Computed values

We ran a learned potential, on a structure that the potential relaxed and DFT didn't on Cu2 Ge1 Si1 Zr1 in P4/nmm, tetragonal and found that its MLIP-relaxed volume (no DFT relaxation) is 14.70 Å³/atom, its ΔE$_f$ with both energy and relaxation from an ML potential instead of DFT is -0.399 eV/atom and its energy relative to competing phases from a machine-learning potential, on a geometry optimized with the potential but not with DFT is 47 meV per atom. We ran r2SCAN on Hf2NbN3 in P-6m2 and found that its crystal density is 11.94 g/cm^3, its cohesive energy is 7.10 eV/atom and its DOS at the Fermi level is 0.359 per eV per atom. When As2 Nb2 Rh1 Tc1 in P-4m2, tetragonal is calculated with r2SCAN, the enthalpy of formation is -0.6 eV/atom. We ran our DFT code (PBEsol) on Si: silicon with 3 B added and 1 Si removed, in charge state −1, structure 51d5ba and found that its E − E$_{start}$ is 0.00 eV. We ran r²SCAN+rVV10 on Cs1 Hf2 N3 in P6$_3$/mmc, hexagonal and found that its atomic volume is 15 Å³/atom. When the ZrN/2.3 nm HfO$_2$/0.7 nm SiO$_2$ gate stack (cap plane: 2 Al + 1 Zr, O-plane vacancies: 3, contact-plane vacancies: 4, 2nd plane: 2 O) is calculated with PBEsol, the work per unit area to separate the interface into two free surfaces is 6.53 J m-2. We ran our DFT code (r²SCAN) on Si:B (N_B = 10^17.1 cm⁻³, T$_{growth}$ = 1200 °C) and found that its log₁₀(p/cm⁻³) is 17.08, its acceptor energy level is 0.0274 eV, its log10 of the solid solubility limit in atoms/cm³ is 20.15 and its μ − μ$_{sat}$ is -1.09 eV. We ran VASP (PBE) with frozen cores on unstrained W-10Re alloy (remark: counted from the easy core) and found that its screw dislocation hard-core energy is 110 meV per b. When Bi1 H1 Zr1 in P-6m2, hexagonal is calculated with r²SCAN+rVV10, the magnetic moment is 0.0 Bohr magnetons per atom. When a solid solution of 50% Si in Ge grown at 900 °C and containing 10^18.7 B dopant atoms per cm³ is calculated with VASP (PBEsol with hybrid band edges) (remark: an upper limit), the log₁₀ of the charge carried by compensating defects in e per cm³ is 12. When α-Sr2V2O7 in P-1 is calculated with HSE06, the calculated electronic band gap is 5.0 eV. Experimentally, it has a band gap of 2.97 eV (powder, UV-visible absorption edge). When K1 Lu1 O2 in R-3m, rhombohedral is calculated with r2SCAN, the crystal density is 6.68 g/cm^3, the ΔE vs. competing phases is -169 meV per atom and the cohesive energy is 5.70 eV/atom. We ran r2SCAN on As4 Rh6 Sm1 in P-6m2, hexagonal and found that its crystal density is 10.29 g/cm^3, its ΔE vs. competing phases is 4 meV per atom and its DOS at the Fermi level is 0.50 per eV per atom. When GaSb, doped with 10^19.88 cm⁻³ Cd, grown at 700 °C with anion share 0.9 is calculated with our DFT code (r²SCAN), the log₁₀(p/cm⁻³) is 19.88, the acceptor energy level is 0.0120 eV, the log10 of the solid solubility limit in atoms/cm³ is 20.32 and the μ − μ$_{sat}$ is -0.238 eV. We ran r²SCAN+D4 on cuprous bromide-IV and found that its magnetic moment is 0.0 Bohr magnetons per atom. When Ge1 Pb1 S3 in P2$_1$/c, monoclinic is calculated with HSE06, the calculated min. direct gap is 2.88 eV. Experiment gives it a band gap of 2.57 eV (monoclinic). When the (103) surface of LuIr2Ge2 in I4/mmm is calculated with r²SCAN+rVV10, the surface formation energy is 1.5 J m-2. We ran r2SCAN on Br1 Cl1 N2 U2 in P4mm, tetragonal and found that its crystal density is 8.87 g/cm^3, its ΔE vs. competing phases is -2 meV per atom, its cohesive energy is 5.79 eV/atom and its DOS at the Fermi level is 0.21 per eV per atom. We ran r2SCAN on Cs4 Sb1 Te11 Zr6 in Pm, monoclinic and found that its magnetic moment is 0.0 Bohr magnetons per atom. We ran PBEsol on Ba2 Ce1 O4 in Pbam, orthorhombic and found that its enthalpy of formation is -3.1 eV/atom. When B6 Ba2 O12 Pb1 in R-3, rhombohedral is calculated with HSE06, the calculated min. direct gap is 5.53 eV. When KCuO in I4/mmm is calculated with r²SCAN+rVV10, the calculated electronic band gap is 1.6 eV. We ran r²SCAN+rVV10 on D022 tantalum trialuminide in I4/mmm, tetragonal and found that its magnetic moment is 0.0 Bohr magnetons per atom. We ran PBE on the Si–S–Si(O) dimer capped with H$_2$N (left) and OCH$_3$ (right) at +1% applied strain and found that its E$_{strain}$ + E$_{steric}$ is 0.82 eV per dimer and its ionization energy is 4.00 eV. When Ag2 As1 Rb1 S4 in I222, orthorhombic is calculated with HSE06, the calculated min. direct gap is 1.71 eV. When Dy5Pd2In in I4/mcm is calculated with r2SCAN, the crystal density is 9.25 g/cm^3. When B2 Ge1 Ir5 Sc2 in P4/mbm, tetragonal is calculated with r2SCAN, the magnetic moment is 0.0 Bohr magnetons per atom. When Dy1 Ru1 Si1 in P4/nmm, tetragonal is calculated with r2SCAN, the enthalpy of formation is -0.9 eV/atom. When the (0001) Ag2 Ge1 Ni3 surface in P-3, trigonal is calculated with RPBE (remark: relaxed again to a volume 9% larger than its try's), the RPBE-calculated oxygen adsorption energy ΔE_O* is 0.71 eV, the ΔE_OOH* (RPBE) is 3.55 eV and the E$_{ads}$(O) − E$_{ads}$(OOH) (RPBE) is -2.85 eV. When In1 Na1 O7 P2 in P2$_1$/c, monoclinic is calculated with r2SCAN, the atomic volume is 13 Å³/atom. Experimentally, In1 Na1 O7 P2 (P21/c) has a volume of 12.70 Å³/atom (293 K, diffraction). When GeSi alloy (Si content: 20%, Al concentration: 10^17.8/cm³, growth: 600 °C in 10^−1 bar hydrogen, post-growth anneal: 300 °C) is calculated with our DFT code (r²SCAN) (remark: an upper limit), the log₁₀ of the charge carried by compensating defects in e per cm³ is 12. When the (110) Ba2 Pt1 surface in Pnnm, orthorhombic is calculated with PBE, the surface formation energy is 0.4 J m-2.